crystal & symmetry & case & experiment & method & remark & result \\
\hline
C15 yttrium dialuminide & - & - & - & MACE-MPA-0 (machine-learned potential) & - & volume 20 Å³ per atom \\
YTaO$_4$ (yttrium tantalate) & P$\bar{4}$m2 & - & YTaO4 (C2/c): band gap 5.0 eV (transmittance) & HSE06 hybrid DFT & - & computed smallest direct gap 4.248 eV \\
fcc ruthenium & - & - & - & DFT (PBE) & - & mean distance to the nearest neighbour 2.694 Å; lattice constant a 3.809 Å; mean distance from the Ru site to its 12 nearest neighbours 2.694 Å \\
LiBiO$_3$ (lithium bismuthate) & R$\bar{3}$c & - & - & PBEsol+D3 & doubtful: it includes the strain energy of another functional's geometry & formation energy -1.3 eV per atom \\
LiBiZr$_2$O$_6$ & P4/mmm & - & - & MACE-MPA-0+D3(BJ) (machine-learned potential) & - & lowest optical phonon at the zone centre (negative if imaginary) -247.7 cm⁻¹ \\
InSb (indium antimonide) & Immm & - & InSb (F-43m): formation enthalpy -30.5 kJ/mol & r2SCAN meta-GGA & - & formation energy 0.0 eV per atom \\
ordered Ge$_{0.25}$Si$_{0.75}$ & P$\bar{4}$m2 & -4.5% biaxial (001) strain at constant perpendicular cell length & Ge0.25Si0.75 (diamond-type random alloy, Fd-3m): highest zone-centre phonon 502 cm⁻¹ (film, 300 K, Raman scattering) & Tersoff (force field) & without LO-TO splitting & highest zone-center phonon 585 cm⁻¹ \\
TiW$_2$Si$_2$C$_5$ & R3m & - & - & vdW-DF2 & - & density of states within about 0.2 eV of the Fermi level 0.454 states/eV per atom \\
D022 VNi3 & I4/mmm & at 16 GPa & - & DFT (PBEsol) & - & density of states within about 0.2 eV of the Fermi level 0.637 states/eV per atom; mean Fermi velocity 2.809 10⁵ m/s \\
Y$_2$C$_2$N$_4$O & C2/c & biaxial ε$_∥$ = -0.5%, (001) plane & - & HSE06@PBE & - & computed smallest direct gap 4.979 eV \\
Ta$_2$O$_5$ (tantalum pentoxide) & Cmmm & +0.8% uniaxial deformation along [010] & - & SevenNet-l3i5 (machine-learned potential) & - & energy relative to the unstrained cell 0.684 meV/atom; uniaxial stress, positive in tension 1.927 GPa \\
In$_3$GaAl$_2$P$_6$ & P3m1 & strained +3.38% in shear between [11$\bar{2}$0] and [0001] & - & DFT-LDA & - & hole mass (harmonic mean over directions) 0.282 m_e; energy relative to the unstrained cell 2.835 meV/atom; shear stress 1.201 GPa \\
CrPd3Co2O6 & C2/m & +1.5% biaxial strain in the (001) plane & - & DFT (PBEsol) & - & lattice constant a 4.984 Å; lattice constant b 8.634 Å; lattice constant c 6.118 Å; density 7.670 g/cm³; mean distance to the nearest neighbour 1.928 Å; shortest distance from Cr to its first shell of neighbours 1.947 Å \\
NiPb$_3$P$_4$ & I$\bar{4}$2m & biaxial ε$_∥$ = +2%, (100) plane & - & DFT (PBE) & - & density of states within about 0.2 eV of the Fermi level 0.309 states/eV per atom; energy relative to the unstrained cell 4.133 meV/atom; mean in-plane stress, positive in tension 1.196 GPa \\
RbKTe$_3$ & Cmc2$_1$ & - & - & HSE06@PBE & - & computed smallest direct gap 1.183 eV \\
Hg2TeS & R-3m & on the lattice of Pb2TeS & - & DFT (PBEsol) & - & mean distance to the nearest neighbour 3.032 Å; mean distance from the Hg site to its 6 nearest neighbours 3.081 Å \\
ScTaO$_4$ (scandium tantalate) & P$\bar{4}$m2 & constrained to the VTaO$_4$ lattice & - & DFT (PBEsol) & - & hole mass (harmonic mean over directions) 1.070 m_e \\
PtO$_2$ (platinum dioxide) & - & sheet, biaxially strained in plane by -0.8% & - & DFT (PBEsol) & - & lowest optical phonon at the zone centre (negative if imaginary) 503.4 cm⁻¹ \\
NiMn$_2$Se$_4$ & Fd$\bar{3}$m & - & - & WC & doubtful & density of states within about 0.4 eV of the Fermi level 0.518 states/eV per atom; spin polarisation near the Fermi level 46.21 %; largest spin moment on one atom 3.433 μB \\
ordered Nb$_{0.25}$Ta$_{0.75}$Co$_2$ & P3m1 & - & - & DFT-LDA & - & volume 12 Å³ per atom \\
zinc-blende ZnS & F$\bar{4}$3m & - & band gap 3.6 eV (sphalerite, at Γ) & HSE06 hybrid DFT & - & computed smallest direct gap 3.421 eV \\
Ta$_2$NbC$_3$ & Immm & strained +3.6% in shear between [100] and [010] & - & DFT (PBE) & - & density of states within about 0.2 eV of the Fermi level 0.322 states/eV per atom; energy relative to the unstrained cell 7.684 meV/atom; shear stress 6.182 GPa \\
ordered Sn$_{0.25}$Ge$_{0.25}$Si$_{0.5}$O$_2$ & Pmmm & under uniaxial strain of +1.5% in the [010] direction, other dimensions fixed & - & SCAN & - & computed smallest direct gap 2.771 eV \\
MoSe2 & - & sheet, +2.4% uniaxial strain in its plane, at right angles to a shortest lattice vector, other dimensions held & - & DFT-LDA & - & electron affinity 3.9 eV \\
Pb$_2$ZrSnO$_6$ & Fm$\bar{3}$m & - & - & vdW-DF-C09 & doubtful & hole mass (harmonic mean over directions) 1.575 m_e \\
scandium aluminate perovskite & - & biaxial ε$_∥$ = -2.4%, (001) plane & - & DFT (PBE) & - & static dielectric constant 20 \\
δ-molybdenum mononitride & P6$_3$mc & -0.5% uniaxial deformation along [0001] & unstrained MoN (P63mc): volume 10.01 Å³/atom (diffraction) & PET-OMAD-S (machine-learned potential) & - & volume 10 Å³ per atom \\
Ta2Mo2S5Se3 & Pm & +0.5% biaxial strain in the (001) plane & - & DFT (PBE) & doubtful & density of states within about 0.4 eV of the Fermi level 0.452 states/eV per atom \\
AuMnSb & I$\bar{4}$m2 & - & - & LDA (VWN) & - & magnetic moment 0.0 μB per atom \\
Pt2Ni2GeSi3 & P4mm & -2% biaxial strain in the (001) plane & - & DFT-LDA & - & density of states within about 0.2 eV of the Fermi level 0.296 states/eV per atom \\
Y$_2$Sc$_2$InN$_5$ & I4/mmm & biaxial ε$_∥$ = -0.8%, (001) plane & - & PET-OMAD-S (machine-learned potential) & - & volume 13 Å³ per atom \\
alpha-tungsten & - & - & volume 15.85 Å³/atom (298 K, diffraction) & DFT (PBEsol) & - & volume 16 Å³ per atom \\